Simulation summary

In3Al3SbP2As3 (P31m, #157) / PBEsol / bulk modulus 64 GPa
SnGe2SiO8 (Pmmm, #47) / PBE / bulk modulus 209 GPa
Ta2B (Pbcn, #60) / PET-OMat-S (machine-learned potential) / bulk modulus 207 GPa
Mg2AgLa (Fm-3m, #225) / r2SCAN / bulk modulus 47 GPa
In2AlAs2Sb (P3m1, #156) / PBE+D3(BJ) / bulk modulus 53 GPa
alpha-cristobalite SiO2 / PBEsol / bulk modulus 13 GPa [measured: bulk modulus 11.5 GPa (single crystal, X-ray diffraction under pressure)]
RuGe (Pm-3m) / AM05 / bulk modulus 245 GPa
YInGa3Al3N8 (Pm) / PET-OMat-S (machine-learned potential) / bulk modulus 154 GPa
Zn5S4Te (I-4m2, #119) / Stillinger-Weber (force field) / bulk modulus 88 GPa
LaYH6O6 (P-6) / MACE-MPA-0 (machine-learned potential) / bulk modulus 68 GPa
Zn4SiGe3N8 (P1) / MACE-MPA-0 (machine-learned potential) / bulk modulus 176 GPa
MgCd3S2Se2 (Cm, #8) / PET-MAD-S 1.6 (machine-learned potential) / bulk modulus 54 GPa